Q: What does r2SCAN give for CaRu4B4 [P42/n, tetragonal]?
A: The net magnetic moment μ is 0.00 μB per atom.

Q: What does r²SCAN+rVV10 give for a Fe3CoGa(100) slab [Cm, monoclinic]?
A: The surface formation energy is 2.17 J/m2.

Task: estimate the r2SCAN result for an AgAsS(100) slab [Pnma, orthorhombic].
Answer: ionisation energy 4.74 eV

Task: estimate the r2SCAN result for ThMnSi2 [Cmcm, orthorhombic].
Answer: net magnetic moment μ 0.00 μB per atom

Task: estimate the r2SCAN result for YZr2N3 [Immm, orthorhombic].
Answer: shear modulus 158 GPa and E-modulus 386 GPa

Q: What does r²SCAN+U give for CrSiF6 [P-1, triclinic] (remark: the magnetic order is undecided)?
A: The maximum local magnetic moment is 3.19 μ_B, the saturation magnetic polarisation Js is 0.50 T and the energy gain of the FM state over the most stable alternative spin configuration is 0.0 meV per magnetic atom.

Task: estimate the r²SCAN+rVV10 result for Ge3SiTe4 [Pmn21, orthorhombic].
Answer: net magnetic moment μ 0.00 μB per atom

Task: estimate the r²SCAN+U result for LuVO3 perovskite.
Answer: formation energy -3.25 eV per atom

Q: What does r2SCAN give for the point defect C_i in hcp Ni [P63/mmc, hexagonal]?
A: The binding energy of an extra carbon atom to the host lattice is -0.77 eV, the volume change on inserting one C atom is 7.3 Å^3 and the change in total magnetization of the cell upon insertion of one C atom is -2.56 μ_B.

Q: What does r²SCAN+rVV10 give for the (011) surface of Au3(BN4O12)(NO2)4(NO3)12 [P-1] (remark: perhaps lowered by a distortion)?
A: The surface formation energy is 0.18 J/m2.

Q: What does r²SCAN+rVV10 give for Sc3Sb2 [P4/nmm, tetragonal]?
A: The K0 is 74 GPa.

Q: What does r2SCAN give for In7Ga8Al16CrO48 [C2, monoclinic]?
A: The volumetric mass density is 4.73 g/cc, the decomposition energy (negative if stable) is 116 meV/atom and the cohesive energy (E_coh) is 5.50 eV per atom.

Task: estimate the r2SCAN result for Nb2CS MAX phase.
Answer: particle elongation (Gibbs–Wulff construction) 1, flatness of the Wulff construction 1.4, percentage area of the main crystallographic form in the equilibrium habit 38 %, weighted surface energy γ̄ (Wulff shape) 1.38 J/m2, formation energy of a 5 nm nanoparticle -0.783 eV per atom and Wulff crystal sphericity 0.90

Q: What does HSE06 give for Cd2ZnTe2Se [Cmc21]?
A: The calculated minimum vertical gap between the valence and conduction bands is 1.75 eV.

Q: What does HSE06 give for Ag2SiP2 [I-42d, tetragonal]?
A: The calculated band gap is 0.70 eV.

Q: What does r2SCAN give for Ni25Si9N [P3, trigonal] (no spin)?
A: The formation energy is -0.38 eV per atom.

Q: What does r2SCAN give for an isolated Mn impurity in Nb5Si3 [I4/mcm, tetragonal]?
A: The dilute heat of solution of Mn is -0.30 eV, the dissolution energy of manganese at saturation is 0.20 eV and the ΔV per Mn atom is -4.8 Å^3.

Q: What does r²SCAN+rVV10 give for HoMoB4 [Pbam, orthorhombic]?
A: The K0 is 229 GPa.

Q: What does r2SCAN give for a Ca7MgV8O16(12-1) slab [C2/m, monoclinic] (remark: may be polar)?
A: The surface formation energy is 1.04 J/m2.

Q: What does r2SCAN give for Tm2S3 [P21/m]?
A: The volume per atom is 22.1 Å³ per atom.
Experiment gives it a volume of 22.46 Å³/atom (diffraction).

Q: What does r2SCAN give for a BaYF5(041) slab [C2/c, monoclinic]?
A: The surface formation energy is 0.54 J/m2.

Task: estimate the r²SCAN+rVV10 result for the (10-17) surface of RbNdS2 [R-3m].
Answer: surface formation energy 0.56 J/m2

Q: What does PBEsol give for Zr7Pd16Ga8Po [Fm-3m, cubic]?
A: The shear modulus is 4 GPa and the E-modulus is 12 GPa.

Q: What does r²SCAN with spin-orbit coupling give for antifluorite Rb2Te [Fm-3m]?
A: The r²SCAN spin-splitting energy ΔE at the VBM is 0.000 meV, the Rashba parameter at the VBM (r2SCAN) is 0.00 eV Å, the r2SCAN spin splitting at the conduction band minimum is 0.000 meV, the Rashba parameter at the conduction band minimum (r2SCAN) is 0.00 eV Å and the ΔE_valley (VBM, r2SCAN) is 0.000 meV.